Computed values

Crystal	Space group	Theory	Remark	Result	measured
hexagonal copper indium germanide Cu<sub>4</sub>InGe	P-6m2, No. 187	DFT (r2SCAN)	doubtful: it includes the strain energy of another functional's geometry	ΔH<sub>f</sub> 0.15 eV atom⁻¹	-
orthorhombic copper nickel oxide CuNi<sub>2</sub>O<sub>3</sub>	Cmmm, No. 65	MACE-MPA-0 (machine-learned potential)	-	bulk modulus 200 GPa	-
hexagonal GaInO<sub>3</sub>	P6<sub>3</sub>/mmc, No. 194	DFT (PBEsol)	-	V/N 11.6 Å³ per atom	volume = 11.42 Å³/atom (diffraction)
Mn3Co3Ni2N2	P-4m2	optB88-vdW	doubtful: it includes the strain energy of another functional's geometry	ΔH<sub>f</sub> -0.12 eV atom⁻¹	-